Calculated properties

formula & space group & case & expt. & theory & remark & result \\
\hline
Pt1 S1 Se3 Zr1 & Cm, monoclinic & - & - & DFT (LDA) & - & average volume per atom 21.0 Å3/atom \\
ordered RuSi0.75Ge0.25 & R3, rhombohedral & uniaxial [1-100] strain of -1.2% & - & MACE-MPA-0 (machine-learned potential) & - & average volume per atom 13.5 Å3/atom \\
As1 Nb1 & I4_1md, tetragonal & applied [001]–[110] shear of +3.38% & - & PET-OMat-S+D3(BJ) (machine-learned potential) & - & E_strain 6.339 meV atom⁻¹; σ_shear 3.409 GPa \\
Ga2 Sc1 & Cmcm, orthorhombic & - & Ga2 Sc1 (Imma): volume = 18.06 Å³/atom (diffraction) & DFT (PBEsol) & - & average volume per atom 17.9 Å3/atom \\
Zr2PdCu & P4/mmm & +2% uniaxial strain along [110] & - & hybrid DFT (HSE06) & - & theoretical bandgap 0.00 eV \\
Fe5 Si3 U1 & P4/mmm, tetragonal & - & - & PET-OMat-S (machine-learned potential) & - & G_VRH 115.4 GPa; Young's modulus (Voigt–Reuss–Hill average) 285.6 GPa; C11 324.9 GPa; C12 92.04 GPa; C13 116.8 GPa; C33 329.1 GPa \\
CuMoO4 & Cmcm & - & - & HSE03 & - & largest on-site spin moment 0.766 Bohr magnetons \\
LaScRh2Te2 & P-4m2 & - & - & SCAN+rVV10 & - & theoretical bandgap 0.62 eV \\
Ge2 Ti1 & I4/mmm, tetragonal & - & - & hybrid DFT (HSE06) & - & density of states N(E) averaged over approximately EF ± 0.2 eV 0.701 states/eV per atom; average electron speed at the Fermi level 5.471 10⁵ m/s \\
FeMnNi3 & Cmcm & at 2.5 GPa & - & DFT (r2SCAN) & - & average volume per atom 11.4 Å3/atom \\
C1 Ge1 Si8 & R3m, rhombohedral & fixed SnSi8C cell & - & DFT (r2SCAN) & - & B0 80 GPa \\
Mn3 Pd1 & P-4m2, tetragonal & - & - & DFT (r2SCAN) & - & magnetic moment 0.00 μB/atom \\
CdSnAs2 & Cm & - & - & PET-MAD-S 1.6 (machine-learned potential) & - & average volume per atom 28.6 Å3/atom \\
Br1 O2 U1 & Cmcm, orthorhombic & uniaxial [100] strain of +1.6% & - & HSE06+D3(BJ) & - & theoretical bandgap 2.38 eV \\
Bi2 Ge2 S5 & Cm, monoclinic & - & - & DFT (PBEsol) & - & average volume per atom 23.9 Å3/atom \\
Cd3 S2 Te1 & Cm, monoclinic & biaxial ε∥ = +4.5%, (001) plane & - & Stillinger-Weber (force field) & - & E_strain 36.20 meV atom⁻¹; mean in-plane normal stress in the tension-positive convention 4.461 GPa \\
Ba2 O1 Te1 & P4/nmm, tetragonal & - & a = 5.034, c = 9.944 Å (single crystal, 200 K, single-crystal X-ray diffraction) & hybrid DFT (HSE06) & - & cell length a 5.059 angstrom; lattice parameter c 10.04 angstrom; calculated density 5.404 g/cm3; maximum first-shell bond length around barium 2.681 angstrom \\
SiNH6F & R3m & at 1 GPa & - & rev-vdW-DF2 & - & photon energy at which the absorption coefficient reaches 10 μm⁻¹ 6.449 eV; reflectance (589 nm) 5.807 %; index of refraction n for 589 nm light 1.635; 589 nm extinction coefficient 0.000; index of refraction n for 193 nm light 2.148; 193 nm extinction coefficient 0.142 \\
CH7N7O4 & Pc, monoclinic & biaxial ε∥ = +1.5%, (001) plane & - & r²SCAN+D3(BJ) & doubtful & direction-averaged hole mass mh (harmonic mean) 5.028 m_0 \\
Sb1 Sc5 Te4 & Immm, orthorhombic & - & - & hybrid DFT (HSE06) & - & theoretical bandgap 0.00 eV \\
O7 Si2 V1 Zr1 & C2, monoclinic & FM state & - & DFT (r2SCAN) & - & theoretical bandgap 1.39 eV \\
Au2 Ca4 O1 & P2_1/m, monoclinic & - & - & DFT (r2SCAN) & - & density of states N(E) averaged over approximately EF ± 0.4 eV 0.422 states/eV per atom \\
Cu2 Ge1 & Fm-3m, cubic & - & - & SevenNet-0 (machine-learned potential) & - & G_VRH 11.01 GPa; Young's modulus (Voigt–Reuss–Hill average) 31.89 GPa; C11 108.1 GPa; C12 100.3 GPa; C44 21.36 GPa; VRH Poisson's ratio 0.448 \\
Pt7Pb & Fm-3m & +1% biaxial strain in the (110) plane & - & SevenNet-0 (machine-learned potential) & - & average volume per atom 16.7 Å3/atom \\
Ca1 Sn2 Te3 & P-3m1, trigonal & biaxial ε∥ = -1%, (0001) plane & - & PET-OMat-S (machine-learned potential) & - & E_strain 1.154 meV atom⁻¹; mean in-plane normal stress in the tension-positive convention -0.559 GPa \\
Ag1 F4 Pt1 & C2/m, monoclinic & - & - & DFT (PBEsol) & without LO-TO splitting & highest phonon wavenumber at q = 0 (without LO–TO splitting) 545 cm-1 \\
Cu5Si & P-62m & - & - & MACE-MPA-0 (machine-learned potential) & - & C44 45.77 GPa; VRH Poisson's ratio 0.356; aggregate compressional wave velocity VP 5.072 km s⁻¹; isotropic aggregate VS 2.401 km s⁻¹; ΘD (elastic) 352.1 K \\
Ba2 O1 S1 & Cc, monoclinic & - & - & DFT (r2SCAN) & - & formation energy -2.49 eV atom⁻¹ \\
Na1 S1 Sc1 Se1 & R3m, rhombohedral & - & - & optB88-vdW & - & theoretical bandgap 1.40 eV \\
Mg4 Sn1 Te5 & Imm2, orthorhombic & - & - & DFT (r2SCAN) & - & formation energy -0.82 eV atom⁻¹ \\
WTi2Si3 & Amm2 & - & - & PET-OMat-S (machine-learned potential) & - & average volume per atom 14.5 Å3/atom \\
P1 Se5 W1 & C2/c, monoclinic & - & - & PET-MAD-S 1.6 (machine-learned potential) & - & average volume per atom 24.7 Å3/atom \\